BGaP2 in R3m, #160 / r²SCAN / volume 15.8 A^3/atom
Al in Fm-3m, +0.8% biaxial strain in the (111) plane / r²SCAN / volume 16.1 A^3/atom [lab value: unstrained Al (Fm-3m): volume 16.41 Å³/atom (diffraction)]
Al2Ti in Immm, #71 / PET-OMat-S (machine-learned potential) / volume 16.3 A^3/atom [lab value: Al2Ti (Cmmm): volume 16.09 Å³/atom (diffraction)]
GaP, -1.5% biaxial strain in the (001) plane / PBE+rVV10L / volume 20.2 A^3/atom [lab value: unstrained GaP (F-43m): volume 20.24 Å³/atom (diffraction)]